DFT results

According to GGA-PBEsol, Ga₄CdSb₄Se (R3m, rhombohedral) has a volume per atom of 28.5 Å3/atom. At the MN15-L level, zirconium titanium oxide (Zr₃TiO₈) (P4̄3m, cubic) (+2.4% biaxial strain in the (001) plane, other dimensions held) shows a CBM effective mass of 2.05 m₀. According to HSE06, tin sulfide (SnS) (P6₃/mmc, hexagonal) has a calculated bandgap energy of 0.00 eV. In the lab, SnS (phase not stated) shows a band gap of 1.1 eV (indirect, bulk). At the r²SCAN level, cadmium mercury oxide (Cd₅HgO₆) (C2/m, monoclinic) (+1.6% biaxial strain in the (001) plane, other dimensions held) shows an average nearest-neighbour interatomic distance of 2.364 Å, a distance from cadmium to the closest atom in its first coordination shell of 2.328 Å and a maximum first-shell bond length around cadmium of 2.418 Å. According to HSE06, orthorhombic BeSiN₂ (Pna2₁, orthorhombic) (-1.5% biaxial strain in the (001) plane) has an a of 4.887 Å, a lattice parameter b of 5.642 Å, a lattice parameter c of 4.681 Å, a density of 3.351 g/cc, an average nearest-neighbour interatomic distance of 1.723 Å and a distance from silicon to the closest atom in its first coordination shell of 1.718 Å. When BeSiN2 (Pna21) is measured, a = 2.869, c = 4.668 Å (mean value; basic cell, superstructure ignored, on the paper's own axes). When unstrained BeSiN2 (Pna21) is measured, the density is 3.24 g/cm³ (298 K, X-ray). At the r²SCAN level, titanium platinum nickel silicide (Ti₃Pt₂NiSi₃) (P3m1, trigonal) shows a hole eff. mass (directional harmonic avg.) of 2.054 m₀. At the r²SCAN level, Al₂GaIn₃Sb₅P (Cm, monoclinic) shows a CBM effective mass of 0.06 m₀. According to PBEsol+SOC, rubidium copper nickel chloride (Rb₂CuNiCl₆) (P3̄m1, trigonal) (remark: doubtful: the average over energy may be far from the value at the Fermi level itself, and can even change the other way) has a DOS within ~0.2 eV of E_F of 0.546 states/eV per atom. According to GGA-PBEsol, molybdenum germanide (MoGe) (Pnma, orthorhombic) has a calculated bandgap energy of 0.00 eV. According to GGA-PBEsol, Y4As3 (R-3m) (at 4 GPa) has a volume per atom of 24.3 Å3/atom. According to MACE-MPA-0 (machine-learned potential), rock-salt BaS (+0.8% biaxial strain in the (111) plane) has a volume per atom of 34.1 Å3/atom. In the lab, unstrained BaS (Fm-3m) shows a volume of 32.58 Å³/atom (diffraction). According to HSE12s, Ga₂In₂PSb₃ (R3̄m, rhombohedral) (remark: doubtful) has a DOS within ~0.2 eV of E_F of 0.411 states/eV per atom. According to LDA, the Ir-Ni compound IrNi₅ (P6̄2m, hexagonal) (+1.5% biaxial strain in the (0001) plane) has a magnetic moment per atom of 0.60 μB/atom. According to HSE06+BSE, ilmenite-type TiZnO₃ (R3̄, rhombohedral) (+1% biaxial strain in the (0001) plane) has an exciton binding energy (lowest direct state) of 0.423 eV, an E_opt (first bright exciton) of 4.428 eV and a RI at 589 nm (incl. excitons) of 2.404. According to CHGNet 0.3.0 (machine-learned potential), FeGaO4 (I41md) (-1.6% biaxial strain in the (001) plane) has a volume per atom of 10.2 Å3/atom. At the GGA-PBEsol level, calcium copper oxide (CaCuO₂) (P2₁/m, monoclinic) (at 4 GPa) shows a volume per atom of 11.7 Å3/atom.